First-principles data

- orthorhombic Fe3N2S [No. 36]: r2SCAN meta-GGA G-modulus 40 GPa, Young's modulus E 108 GPa
- rhombohedral LiMgSc5V2N8 [No. 160]: r2SCAN meta-GGA G-modulus 117 GPa, Young's modulus E 292 GPa
- tetragonal CoPd2Au2 [No. 139]: r2SCAN meta-GGA G-modulus 40 GPa, Young's modulus E 112 GPa
- P4Se2S8 [I41/amd]: r2SCAN meta-GGA G-modulus 2 GPa, Young's modulus E 6 GPa
- orthorhombic Mg3MoN4 [No. 42]: r2SCAN meta-GGA G-modulus 95 GPa, Young's modulus E 228 GPa
- rhombohedral molybdenum(III) oxide [No. 167]: r²SCAN+U G-modulus 59 GPa, Young's modulus E 161 GPa
- triclinic Ni7Fe10O24 [No. 2]: r2SCAN meta-GGA G-modulus 60 GPa, Young's modulus E 163 GPa
- triclinic CuCd4O5 [No. 2]: r²SCAN+U G-modulus 48 GPa, Young's modulus E 130 GPa
- tetragonal Sc16RuGa6Al9 [No. 139]: r2SCAN meta-GGA G-modulus 43 GPa, Young's modulus E 111 GPa
- trigonal TlZr3F13 [No. 164]: r²SCAN+rVV10 G-modulus 28 GPa, Young's modulus E 70 GPa
- tetragonal VPd5Te [No. 123]: r2SCAN meta-GGA G-modulus 48 GPa, Young's modulus E 130 GPa
- clinoenstatite (MgSiO3) [P21/c]: r²SCAN+rVV10 G-modulus 81 GPa, Young's modulus E 201 GPa; vs lab value: MgSiO3 (Pnma): shear modulus = 177 GPa (Brillouin scattering); MgSiO3 (phase not stated): Young's modulus = 90 GPa (ceramic)
- triclinic Co3FeF12 [No. 2]: r²SCAN+U G-modulus 30 GPa, Young's modulus E 71 GPa
- orthorhombic CoRhAs [No. 62]: DFT (PBEsol) G-modulus 62 GPa, Young's modulus E 168 GPa
- monoclinic arsenic telluride [No. 14]: r²SCAN+D4 G-modulus 11 GPa, Young's modulus E 28 GPa
- rhombohedral SrPtF6 [No. 166]: r2SCAN meta-GGA G-modulus 25 GPa, Young's modulus E 66 GPa